r2SCAN meta-GGA gives Ti2MoIrSi4 in Pm, No. 6 (-3% isotropic strain within the (001) plane) (remark: doubtful: the average over energy may be far from the value at the Fermi level itself, and can even change the other way) a density of states within about 0.2 eV of the Fermi level of 0.421 states/eV per atom.
GGA-PBE gives beta-tin Si in I41/amd (-1.2% uniaxial strain along [110]) a volume of 15.1 Å³/atom. In the lab, unstrained Si (Fd-3m) shows a volume of 20.02 Å³/atom (diffraction).
GGA-PBE predicts that Cd4SeTe3 in P3m1, No. 156 has a lowest optical phonon at the zone centre (negative if imaginary) of 19.71 cm⁻¹.
GGA-PBEsol gives YScAuGa in P-43m (+1.6% biaxial strain in the (001) plane) a density of 8.050 g/cm³, a mean distance to the nearest neighbour of 2.962 Å, a shortest distance from Au to its first shell of neighbours of 2.949 Å, a longest distance from Au to its first shell of neighbours of 3.037 Å and a strain normal to the (001) plane of -2.355 %.
GGA-PBE predicts that RuNiAl3 in I4mm, No. 107 (+2% isotropic strain within the (110) plane) has a density of states within about 0.2 eV of the Fermi level of 0.314 states/eV per atom, an energy relative to the unstrained cell of 9.678 meV/atom and a mean in-plane stress, positive in tension of 5.573 GPa.
GGA-PBEsol predicts that Pb5SSe2Te2 in R3m, No. 160 has a calculated smallest direct gap of 0.375 eV.
GGA-PBEsol predicts that ScAlO3 in C2/m, No. 12 (+1.5% isotropic strain within the (001) plane) has a longest distance from Sc to its first shell of neighbours of 2.195 Å and a strain normal to the (001) plane of -0.858 %.
GGA-PBE predicts that In3GaTe2Se2 in F222, No. 22 (+1.5% isotropic strain within the (010) plane) has a lattice constant a of 7.160 Å, a lattice constant b of 11.58 Å, a lattice constant c of 11.98 Å, a density of 5.532 g/cm³, a mean distance to the nearest neighbour of 2.919 Å and a shortest distance from In to its first shell of neighbours of 2.657 Å.
GGA-PBEsol predicts that VTeF2 in P4/mmm (on the lattice of TaTeF2) has a density of states within about 0.2 eV of the Fermi level of 0.844 states/eV per atom, a mean Fermi velocity of 2.267 10⁵ m/s, a spin polarisation near the Fermi level of 78.77 % and a largest spin moment on one atom of 1.588 μB.
optB86b-vdW predicts that Na3As in P63/mmc (remark: without LO-TO splitting) has a highest zone-center phonon of 215 cm-1.
GGA-PBE predicts that Ga7Sb6As in R3m, No. 160 has a volume of 29.1 Å³/atom.
GGA-PBE gives Cu2InScO4 in P-3m1, No. 164 (remark: doubtful) a hole mass (harmonic mean over directions) of 2.915 m_e.